Calculated properties

| compound | space group | case | measured | theory | magnetization M [Bohr magnetons per atom] |
|---|---|---|---|---|---|
| CrSiTe₃ | - | two-dimensional structure | - | HSE03 | 0.60 |
| spinel LiV₂O₄ | - | -4.5% strain along the [001] axis, no transverse cell relaxation | - | GGA-PBEsol | 0.33 |
| fct PtFe | - | - | net moment 1.7 μB/atom | vdW-DF-C09 | 1.64 |
| ordered MnS₀.₅Te₀.₅ | P6̄m2 | under +3.6% shear between [112̄0] and [0001] | - | GGA-PBE | 0.00 |
| LaVTaO6 | P312 | - | - | r²SCAN | 0.11 |
| FePtCdPb | P4mm | - | - | r²SCAN | 0.71 |
| Sc4Fe7Ge6 | Im-3m | - | - | GGA-PBE | 0.41 |
| Li₃Mn₂F₇ | C2/c | - | - | PBE+U | 0.00 |
| NbCrCSi | R3m | at a pressure of 6 GPa | - | PW91 | 0.17 |
| La₃Ni₅P | Imma | - | - | GGA-PBE | 0.00 |
| CrSbS₃ | P3m1 | - | - | rev-vdW-DF2 | 0.60 |
| CsTlVF₆ | Imma | - | - | PBE+U | 0.11 |
| NbFe₆Ge₆ | P6/mmm | ferromagnetic (0001) planes stacked antiferromagnetically | - | r2SCAN+rVV10 | 0.00 |
| Pb₂TiMnO₆ | P4/mmm | uniaxial strain ∥ [110]: -2.4% | - | DFT-LDA | 0.30 |
| AgPtFeF₆ | P3̄1c | - | - | r²SCAN | 0.33 |
| CoPt₂Ni | Pmmm | - | - | revPBE | 0.85 |
| K₂CrTa₅O₁₅ | Cmmm | - | - | r²SCAN | 0.13 |
| MoMnP2 | P-3m1 | - | - | r²SCAN | 0.54 |
| Fe8Co5Pd3 | Cmm2 | -3% biaxial strain in the (001) plane | - | GGA-PBE | 1.95 |
| Ce₂BiAlO₆ | P4/mmm | - | - | GGA-PBEsol | 0.24 |
| Mn₂GaO₄ | Fd3̄m | - | - | PBE+U | 1.29 |
| CoPt₃Ni₂ | P2/m | - | - | WC | 0.71 |
| AgFeO₂ | Cmcm | uniaxial strain ∥ [100]: +2% | - | GGA-PBE | 0.00 |
| MnAl | Pm3̄m | under +1.5% shear between [110] and [001] | - | GGA-PBE | 0.92 |